DFT results

monoclinic C20H8Cl4N2 (space group #14), at 4 GPa / HSE06+D3(BJ) / calculated energy gap: 0.71 eV
Zr5Zn4Al (space group P4/mmm) / DFT-r2SCAN / calculated energy gap: 0.00 eV
wurtzite-stannite Cu2HgGeS4 (space group Pmn21) / BEEF-vdW / calculated energy gap: 0.23 eV [measured: band gap 1.6 eV (high-temperature orthorhombic)]
triclinic SnCaSrGeSe4 (space group #2) / DFT-HSE06 (remark: doubtful: the cells may differ in a second way, such as a distortion that only some of them made, so their differences needn't come from the stated change) / calculated energy gap: 1.36 eV
monoclinic zirconium trisulphide (space group #11), under uniaxial strain of -0.75% in the [001] direction / SCAN0 / calculated energy gap: 2.94 eV [measured: unstrained ZrS3 (P21/m): band gap 2.0 eV (roughly, at an unstated temperature)]
trigonal SnAl2MgO6 (space group #164), at 6 GPa / HSE06+D3 / calculated energy gap: 1.70 eV
orthorhombic titanium(II) chloride (space group #42) / r²SCANh+SOC / calculated energy gap: 1.31 eV
Pb3ZnS3Se (space group R3m) / optB88-vdW / calculated energy gap: 0.28 eV
monoclinic AgAuC4P4 (space group #13) / DFT-HSE06 / calculated energy gap: 1.86 eV
tetragonal CdAu2GeS4 (space group #121) / DFT-HSE06 / calculated energy gap: 0.62 eV
orthorhombic Ag2SiS3 (space group #36) / DFT-r2SCAN / calculated energy gap: 1.68 eV
orthorhombic Pb4SSe2Te (space group #74), ordered Imma structure with 46% unlike-atom pairs / RS-DDH+SOC (remark: doubtful: the k-mesh, or the interpolation on it, may be too coarse) / calculated energy gap: 0.25 eV